Simulation summary

ErNi2Sn [Fm-3m]
functional: r2SCAN meta-GGA
formation energy: -0.48 eV per atom

Rh3Pb2S2 [R-3m]
functional: DFT (PBE)
magnetic moment: 0.00 μB per atom

CuI:Li ([Li] = 10^18.3 cm⁻³, growth temperature 225 °C, anion share 0.7)
functional: HSE (33% exact exchange) defect energies in mass action
remark: an upper limit
log10 of the compensating charge per cm³: 12

neutral charge state of SV in 3C-SiC
functional: VASP (PBE, k-mesh)
Stark dipole along z: -0.382 D

Pt3Ga2Al4 [I4/mmm], (103) surface
functional: r2SCAN meta-GGA
barrier to splitting gaseous H2 in r2SCAN: 0.47 eV
energy of H2's fragments side by side in r2SCAN: -0.14 eV
transition-state energy for splitting H2 in r2SCAN: 0.47 eV

ScSi2V2Zr [P4mm]
functional: r2SCAN meta-GGA
density: 4.94 g/cm³
energy above competing phases: 19 meV/atom
cohesive energy: 5.46 eV/atom
states at Fermi level: 0.78 per eV per atom

BaAu2 [P6/mmm], compare: mixture
functional: RPBE
volume in RPBE: 30.54 Å³ per atom
formation energy in RPBE: -0.785 eV per atom
experiment: volume = 27.44 Å³/atom (diffraction)

ScGeO2N [C2/m]
functional: HSE06 hybrid DFT
volume: 12.0 Å³ per atom

Y2S3 [Pnma]
functional: r²SCAN+rVV10
density: 4.25 g/cm³
energy above competing phases: -39 meV/atom
cohesive energy: 6.01 eV/atom
experiment: Y2S3 (P21/m): cohesive energy = 5.91 eV per atom (heats of formation); Y2S3 (monoclinic, P21/m): density = 3.87 g/cm³ (theoretical density)

Zr on nitride planes Al·Al·Al·Al·Al·Al·Al·Al·Al·Ga on GaN at +0.5% strain, In in channel plane 4
functional: our DFT code (LDA)
remark: planes in order from the GaN
sheet density: 40.2 10¹²/cm²
mean barrier height: 1.46 eV
least buckling of a nitride plane: 0.53 Å
depth of the electron gas: 7.18 Å
subband splitting: 0.965 eV

AlSb:Ge ([Ge] = 10^19 cm⁻³, growth temperature 900 °C, anion share 0)
functional: HSE (33% exact exchange) defect energies in mass action
log10 of the holes per cm³: 19.00
log10 of the solubility per cm³: 19.99
supersaturation: -0.466 eV

La3InC [Pm-3m], (110) surface
functional: DFT (PBE)
remark: perhaps lowered by a distortion
surface energy: 0.75 J/m²